tetragonal HfZnCu2Se4 (space group I-4, No. 82), +2% [001] uniaxial strain / DFT-PBEsol / average strain perpendicular to the loading direction -0.857 %
monoclinic Sn4SiGe3 (space group Pm, No. 6) / DFT-PBEsol / cell volume per atom 28 Å³/atom
paraelectric TaLiO3, under biaxial strain of +4.5% in the (0001) plane, other dimensions fixed / DFT-r2SCAN / calculated Eg 3.4 eV [experiment: unstrained TaLiO3 (R3c): band gap 4.8 eV]
tetragonal TiZrO4 (space group I-4m2, No. 119) / DFT-PBEsol (remark: without LO-TO splitting) / highest phonon wavenumber at q = 0 (without LO–TO splitting) 656 cm^-1 [experiment: TiZrO4 (zirconium titanate, Zr/Ti disordered, Pbcn): highest zone-centre phonon 790 cm⁻¹ (powder, Raman spectroscopy)]
Hg3Al2S6 (space group R3) / DFT-PBE / directionally averaged hole effective mass (harmonic mean) 0.636 mₑ
In2PI (space group P3m1), +1.6% biaxial strain in the (0001) plane / PBE+D3(BJ) / mean density of states in a window of roughly ±0.4 eV centred on EF 0.224 states/eV per atom / E_strain 3.202 meV atom⁻¹ / avg. in-plane stress (+ = tension) 1.120 GPa
rhombohedral HfZn2SiO6 (space group R3, No. 146) / DFT-PBEsol / enthalpy of formation -2.4 eV per atom
hexagonal Fe2SeTe (space group P-6m2, No. 187) / DFT-PBE (remark: doubtful) / unit-cell parameter c 5.100 Å
orthorhombic NiCo3Si8 (space group Cmmm, No. 65), +4.5% [100] uniaxial strain / DFT-PBE / cell volume per atom 13 Å³/atom
InGa2AlO6 (space group R3) / HSE06@PBE / calculated Eg 4.4 eV
tetragonal SnBaO2 (space group P4mm, No. 99) / HSE06@PBE / calculated Eg 1.4 eV
Cd4SSeTe2, sheet / rev-vdW-DF2 / mean density of states in a window of roughly ±0.2 eV centred on EF 0.198 states/eV per atom